DyFeO3 orthoferrite: theory against experiment

Density: calculated: r²SCANh 7.96 g/cm³; r²SCAN+U 7.87 g/cm³; r²SCAN 7.92 g/cm³ | expt.: 7.82 g/cm³ (perovskite, from unit-cell volume); 7.816 g/cm³ (single crystal, X-ray density, X-ray diffraction)
Formation energy: calculated: BLYP -2.536 eV/atom; GGA-PBE -2.425 eV/atom; HSE -2.77 eV/atom; r²SCAN+U -2.9 eV/atom; r²SCAN0 -3.057 eV/atom; GGA-PBEsol -2.502 eV/atom; revPBE -2.281 eV/atom; DFT-LDA -2.761 eV/atom; r²SCAN+D3 -2.876 eV/atom; r²SCAN+D4 -2.888 eV/atom; HSE06+D3 -2.849 eV/atom; r²SCAN -2.841 eV/atom; RPBE -2.271 eV/atom; PBE0 -2.789 eV/atom | expt.: -1379 kJ/mol, or -2.858 eV/atom (formation enthalpy, compiled experimental thermochemistry)
Static dielectric constant: calculated: PBE+D3 49.6; r²SCAN+D3, with HSE06's ε∞ 27.2; BLYP 65.8; r²SCAN+D4, with HSE06's ε∞ 27.6; revPBE 53.8; revPBE+D3 45.9; HSE 25.6; GGA-PBE 53; HSE06+D3 23.4; r²SCAN, with HSE06's ε∞ 28.1; GGA-PBEsol 56.3; HSEsol 24.1; PBE0 25.6; r²SCAN+rVV10, with HSE06's ε∞ 26.8 | expt.: 24.2 (along b, 2 K, LCR meter at 27 kHz)
Volume: calculated: r²SCANh 11.12 Å³/atom; r²SCAN+D3 11.07 Å³/atom; RPBE 11.76 Å³/atom; B3LYP 11.51 Å³/atom; r²SCAN+U 11.24 Å³/atom; BLYP 11.81 Å³/atom; r²SCAN 11.17 Å³/atom; PBE0 11.18 Å³/atom; GGA-PBE 11.41 Å³/atom; GGA-PBEsol 10.93 Å³/atom; HSE 11.18 Å³/atom; DFT-LDA 9.77 Å³/atom; revPBE 11.67 Å³/atom; revPBE+D3 11.24 Å³/atom | expt.: 11.31 Å³/atom (293 K, diffraction)
Highest zone-center phonon (calculated without LO-TO splitting): calculated: r²SCAN+U 654 cm⁻¹ | expt.: 639 cm⁻¹ (orthorhombic perovskite, Pnma setting, Raman measurement quoted from earlier work); 639.4 cm⁻¹ (powder, 80 K, Raman)